* BaSr2CaSe2S2 (P2/m): r2SCAN+D3(BJ)-ATM mean electronic relative permittivity 4.644, long-wavelength refractive index (mean over directions) 2.155
* ordered Cd$_{0.25}$Mg$_{0.75}$O (#166): AM05 mean electronic relative permittivity 3.862, long-wavelength refractive index (mean over directions) 1.965, birefringence (extraordinary less ordinary index) 0.009
* Bi2Se3 (P21/m), -4.5% biaxial strain in the (100) plane, other dimensions held: r2SCAN meta-GGA (remark: doubtful) mean electronic relative permittivity 14.44, long-wavelength refractive index (mean over directions) 3.800 [experiment: unstrained Bi2Se3 (R-3m): electronic permittivity 29 (single crystal, in the basal plane, infrared optics)]
* ordered Mg$_{0.5}$Zn$_{0.5}$Te (#26): AM05 mean electronic relative permittivity 6.880, long-wavelength refractive index (mean over directions) 2.623
* CaTiO3 (Imma): r2SCAN+D3(BJ) mean electronic relative permittivity 5.619, long-wavelength refractive index (mean over directions) 2.370 [experiment: CaTiO3 (Pnma): electronic permittivity 6 (from n squared); CaTiO3 (perovskite, Pnma): refractive index 2.38 (at 589 nm, single value)]
* Cs2KInCl4 (P2/m): HLE16 mean electronic relative permittivity 2.313, long-wavelength refractive index (mean over directions) 1.521
* Na$_{4}$AuIBrCl (#10): r2SCAN meta-GGA mean electronic relative permittivity 3.458, long-wavelength refractive index (mean over directions) 1.860
* Cs$_{2}$Sn$_{2}$Te$_{5}$S (#1): DFT (PBEsol) (remark: doubtful) mean electronic relative permittivity 8.919, long-wavelength refractive index (mean over directions) 2.986
* Ba$_{4}$Mg$_{2}$Sb$_{3}$As (#8): r2SCAN+D4 (remark: doubtful) mean electronic relative permittivity 8.541, long-wavelength refractive index (mean over directions) 2.923
* RbGaGeBr$_{6}$ (#149): r2SCAN meta-GGA mean electronic relative permittivity 3.471, long-wavelength refractive index (mean over directions) 1.863
* Mg2CdZnSe4 (Amm2): r2SCAN+D3(BJ)-ATM mean electronic relative permittivity 5.222, long-wavelength refractive index (mean over directions) 2.285
* Zr$_{3}$GeO$_{8}$ (#121), +1% biaxial strain in the (110) plane: r2SCAN+D3(BJ)-ATM mean electronic relative permittivity 4.784, long-wavelength refractive index (mean over directions) 2.187
* scandium hafnium tantalum oxide ScHfTaO$_{6}$ (#102), +4.5% uniaxial strain along [100]: r2SCAN+D3(BJ) mean electronic relative permittivity 4.677, long-wavelength refractive index (mean over directions) 2.163
* LaYO$_{2}$Te (#107): r2SCAN meta-GGA mean electronic relative permittivity 6.298, long-wavelength refractive index (mean over directions) 2.510, birefringence (extraordinary less ordinary index) -0.242
* Cd$_{3}$Mg$_{2}$STe$_{4}$ (#44): DFT (PBEsol) (remark: doubtful) mean electronic relative permittivity 6.969, mean lattice thermal conductivity at 300 K 3.549 W/(m K), mean lattice thermal conductivity at 300 K with a single isotope of each element 3.601 W/(m K), long-wavelength refractive index (mean over directions) 2.640
* spinel CdIn2O4 (Fd-3m), +2% biaxial strain in the (110) plane: r2SCAN+D3(BJ)-ATM mean electronic relative permittivity 4.458, long-wavelength refractive index (mean over directions) 2.111
* MgCd4S2Se3 (R3m), -3% uniaxial strain along [0001]: DFT (PBEsol) (remark: doubtful) mean electronic relative permittivity 6.713, long-wavelength refractive index (mean over directions) 2.591
* SrYAuSTe$_{2}$ (#63): DFT (PBEsol) (remark: doubtful) mean electronic relative permittivity 10.54, long-wavelength refractive index (mean over directions) 3.247
* Ba2SrCaTa2O9 (P-3m1): r2SCAN meta-GGA mean electronic relative permittivity 4.140, long-wavelength refractive index (mean over directions) 2.035, birefringence (extraordinary less ordinary index) -0.028
* SiC$_{2}$N$_{4}$ (#224): DFT-LDA mean electronic relative permittivity 2.612, long-wavelength refractive index (mean over directions) 1.616, birefringence (extraordinary less ordinary index) 0.000
* RbAgSi2 (P4/mmm): DFT (PBEsol) (remark: doubtful) mean electronic relative permittivity 5.242, long-wavelength refractive index (mean over directions) 2.289
* barium indium arsenide BaInAs (#156): DFT (PBEsol) (remark: doubtful) mean electronic relative permittivity 17.61, long-wavelength refractive index (mean over directions) 4.196
* SrTiO3 (Imma): DFT (PBEsol) mean electronic relative permittivity 6.319, long-wavelength refractive index (mean over directions) 2.514 [experiment: SrTiO3 (Pm-3m): electronic permittivity 6.1 (refractive index squared), refractive index 2.49]
* HgBiOSe (C2): DFT (PBEsol) (remark: doubtful: differences from other cells or methods may come from unequal k-meshes, smearings or other settings) mean electronic relative permittivity 12.26